Calculated properties

1. monoclinic lanthanum nickel manganese oxide: r2SCAN+U density 6.93 g/cm³
2. cubic BiPoRh [P213]: r2SCAN+rVV10 bulk modulus 100 GPa
3. monoclinic Be2F6NaRb [P21]: r²SCAN formation energy -3.33 eV per atom
4. rhombohedral F6TaTl [R-3m]: r²SCAN net magnetic moment 0.00 μB per atom
5. TmPdSn [Pnma]: PBE (remark: 4f moments left out) net magnetic moment 0.00 μB per atom
6. filled skutterudite BaGe12Pt4: r²SCAN density 8.97 g/cm³, energy above competing phases 11 meV/atom, cohesive energy 4.56 eV/atom, states at Fermi level 0.51 per eV per atom
7. monoclinic Fe5O12V3 [P21]: r2SCAN+U volume 10.7 Å³ per atom
8. monoclinic Ag2C2KNaO6 [Cm]: r²SCAN volume 13.6 Å³ per atom
9. Al2S3 [R-3c]: HSE06 computed least direct gap 3.69 eV [observed: Al2S3 (P61): band gap 4.1 eV]
10. HgIBr [I41md]: r2SCAN+D4 computed least direct gap 2.84 eV [observed: HgIBr (alloy, Cmc21): band gap 2.7 eV (approximate absorption edge from UV-vis diffuse reflectance)]
11. trigonal Cl6TcV [P31c]: r2SCAN+rVV10 net magnetic moment 0.00 μB per atom
12. tetragonal As2FeRbZn [I-4m2]: r2SCANh volume 24.0 Å³ per atom